Simulation summary

Be2Mn (P63/mmc)
functional: PBEsol
volume: 8.2 Å³/atom

ordered GdBi$_2$O$_4$I$_{0.5}$Cl$_{0.5}$ (I4/mmm)
functional: PBEsol
volume: 17.6 Å³/atom

lead fluoride (PbF$_2$) (Fm$\bar{3}$m)
functional: PET-OMat-S (machine-learned potential)
volume: 18.0 Å³/atom
observed: volume = 17.38 Å³/atom (diffraction)

hexagonal MoTe$_2$
functional: rVV10
volume: 26.6 Å³/atom
observed: volume = 24.96 Å³/atom (diffraction)